Calculated properties

Crystal, Symmetry, Method, Result, observed
FeCoRuGe, "P4/nmm, #129", DFT-r2SCAN, highest magnetic moment on any atom 3.15 μ_B; volume magnetization μ0M 1.18 T; absolute DOS spin polarization at EF 74 %; FM stabilisation energy against the most favourable competing order 69 meV per magnetic atom, "FeCoRuGe (F-43m): saturation moment per atom 1.25 μB (5 K, isothermal magnetisation)"
Li2Th2CAs2, "R-3m, #166", DFT-r2SCAN, rigidity modulus 45.1 GPa; Young's modulus 113 GPa, -
Pu3Pb, "Pm-3m, #221", DFT-r2SCAN, formation enthalpy -0.5 eV/atom, -
BiBO3, "Cc, #9", r²SCAN+rVV10, total magnetic moment per atom 0.0 μB/atom, -